DFT results

With hybrid DFT (HSE06), we obtain for Ti3GeO7 (space group P21/m, monoclinic) an ε_inf of 5.40, a refractive index n of 2.32, an optical anisotropy Δn of 0.067, a reflectivity below the band gap of 0.159 and a clamped-ion polarisability of 18.5 Å³ per formula unit.

Calculations on AgSiBO4 (space group I-4) with DFT (r2SCAN) yield an εs of 6.6.

Calculations on Ge3(PO4)F3 (space group P1) with DFT (r2SCAN) yield a shortest P–O distance of 1.53 Å, a shortest Ge–F distance of 1.80 Å and a shortest Ge–O distance of 1.87 Å.

Calculations on ilmenite-type cobalt metatitanate with PBEsol+U yield an ε_inf of 6.60, an ionic dielectric constant ε_ion of 16.2, a refractive index n of 2.57, an optical anisotropy Δn of 0.196, a reflectivity below the band gap of 0.193 and a clamped-ion polarisability of 7.91 Å³ per formula unit. Measurements on it find an electronic permittivity of 5.18 (ilmenite, single crystal, in the basal plane, 300 K, far-infrared reflectivity fit).